Computed values

Q: What does r2SCAN meta-GGA give for a tetragonal Co5Ge(001) slab (space group P4/mmm, tetragonal)?
A: The surface formation energy is 1.77 J/m^2.

Q: What does PBEsol ΔSCF, scaled to measurement give for tetragonal CaGd2Mg2Si3O12 (space group I41/acd, tetragonal)?
A: The estimated position of the lowest-energy 4f–5d absorption of trivalent cerium is 2.42 eV.

Q: What does the study of adsorption in HSE06 (starting from r²SCAN+rVV10's structures) give for a monoclinic NaAgNi2V2O8(20-1) slab (space group P21/m, monoclinic)?
A: The HSE06 adsorption energy of CO is -0.42 eV.

Task: estimate the r²SCAN+U+rVV10 result for alpha-VTeO4 (space group P21/c, monoclinic).
Answer: shear modulus 33 GPa and E 80 GPa

Q: What does r2SCAN meta-GGA give for tetragonal ZrGaAlGe (space group I-4m2, tetragonal)?
A: The mean atomic volume is 17.1 Å3/atom.

Q: What does r²SCAN+rVV10 give for monoclinic Na2GeS3 (space group P21/c, monoclinic)?
A: The heat of formation is -1.00 eV/atom.

Q: What does r2SCAN meta-GGA give for orthorhombic RbV4O10 (space group Immm, orthorhombic)?
A: The compression modulus is 36 GPa.

Task: estimate the r2SCAN meta-GGA result for rhombohedral Sr4Ga6O12(O2) (space group R3, rhombohedral).
Answer: EST(h⁺) 1.59 eV and position of the hole polaron level relative to the valence band edge 3.17 eV

Q: What does r2SCAN meta-GGA give for BiIn2O3F3 (space group P-1)?
A: The shear modulus is 44 GPa and the E is 117 GPa.

Q: What does r2SCAN meta-GGA give for Bi3Al5O12 (space group Ia-3d)?
A: The density ρ is 6.86 g/cm3, the decomposition energy (negative if stable) is 59 meV per atom and the cohesive energy (E_coh) is 5.46 eV/atom.

Task: estimate the r2SCAN meta-GGA result for ZrNi4Cu (space group F-43m).
Answer: shear modulus 90 GPa and E 234 GPa

Q: What does r²SCAN+rVV10 give for cubic Ga3Ge2As3 (space group I213, cubic)?
A: The heat of formation is -0.25 eV/atom.

Q: What does r2SCAN meta-GGA give for Na2PdPtCuAg (space group P-1)?
A: The heat of formation is -0.19 eV/atom.

Task: estimate the r2SCAN meta-GGA result for orthorhombic FeNi2Pd3 (space group Cmmm, orthorhombic).
Answer: mean atomic volume 13.2 Å3/atom

Q: What does HSE06 hybrid DFT give for MgMoO4 (space group R-3)?
A: The calculated minimum direct band gap is 5.32 eV and the calculated energy gap including spin-orbit interaction is 5.26 eV.
As measured, MgMoO4 (C2/m) has a band gap of 4.97 eV (single crystal, optical absorption edge).

Q: What does r2SCAN meta-GGA give for Hf10TaNbSi20As4 (space group P-1)?
A: The calculated band-gap energy is 0.00 eV.

Q: What does r2SCAN meta-GGA give for an orthorhombic NiFe2O4(001) slab (space group Imma, orthorhombic) (remark: may be polar)?
A: The surface formation energy is 1.27 J/m^2.

Q: What does r2SCAN meta-GGA give for trigonal ZnMnTeO6 (space group P312, trigonal)?
A: The calculated band-gap energy is 2.53 eV.

Task: estimate the the study of a defect in DD-RSH-CAM (in r²SCAN+rVV10's lattice) result for a hydrogen interstitial defect (H_i) in orthorhombic CaAg2SiS4 (space group I222, orthorhombic).
Answer: donor level below the CBM (DD-RSH-CAM) 1.32 eV, DD-RSH-CAM acceptor transition level of the defect relative to the valence band maximum 0.62 eV and deepest defect level from the nearest band edge (DD-RSH-CAM) 0.62 eV

Task: estimate the r2SCAN meta-GGA result for a B20 RhSi(201) slab (space group P213, cubic).
Answer: surface formation energy 1.74 J/m^2

Q: What does HSE06 hybrid DFT give for orthorhombic Ag14Sb12O37 (space group Imm2, orthorhombic)?
A: The calculated band-gap energy is 0.00 eV.

Q: What does r²SCAN+rVV10 give for rhombohedral Bi10Se3 (space group R-3m, rhombohedral)?
A: The calculated band-gap energy is 0.00 eV.

Task: estimate the r2SCAN meta-GGA result for tetragonal Cs3Ga13As10 (space group P42/mmc, tetragonal).
Answer: total magnetic moment per atom 0.00 Bohr magnetons per atom

Q: What does HSE06 hybrid DFT give for orthorhombic Hf3W5Se10Cl6F6 (space group Amm2, orthorhombic)?
A: The calculated band-gap energy is 1.25 eV.

Q: What does r²SCAN+rVV10 give for B3AsO6 (space group Cc)?
A: The total magnetic moment per atom is 0.00 Bohr magnetons per atom.

Task: estimate the r2SCAN meta-GGA result for trigonal Sc3B2CHF (space group P3m1, trigonal).
Answer: Wulff-averaged surface energy 0.41 J/m^2, proportion of the equilibrium particle surface occupied by the dominant facet type 80 %, Wulff shape flatness 8.48, particle elongation (Gibbs–Wulff construction) 1 and degree of sphericity of the equilibrium crystal habit 0.46

Task: estimate the the study of a defect (r²SCAN, against HSE06's band edges) result for a hydrogen interstitial defect (H_i) in orthorhombic Li3VO4 (space group Pmn21, orthorhombic).
Answer: E_f(defect) at EF = (EV + EC)/2 for the most favorable chemical potentials 0.85 eV

Task: estimate the r2SCAN meta-GGA result for Ba3O(O2)2 (space group I4mm).
Answer: total magnetic moment per atom 0.00 Bohr magnetons per atom

Q: What does r²SCAN+rVV10, with faces that a learned potential relaxed and DFT didn't give for tetragonal NdFeSi (space group P4/nmm, tetragonal)?
A: The formation energy of a 5 nm nanoparticle from MLIP-relaxed slabs (no DFT relaxation) is -0.274 eV/atom.

Task: estimate the r²SCAN+rVV10 result for orthorhombic Hf10PdZn3Pb2 (space group Amm2, orthorhombic).
Answer: mean atomic volume 20.8 Å3/atom

Q: What does r2SCAN meta-GGA give for tetragonal Nb3Zn (space group P4/nmm, tetragonal)?
A: The shear modulus is 19 GPa and the E is 56 GPa.

Q: What does r²SCAN+rVV10 give for rhombohedral KNi3In4 (space group R-3m, rhombohedral)?
A: The heat of formation is -0.21 eV/atom.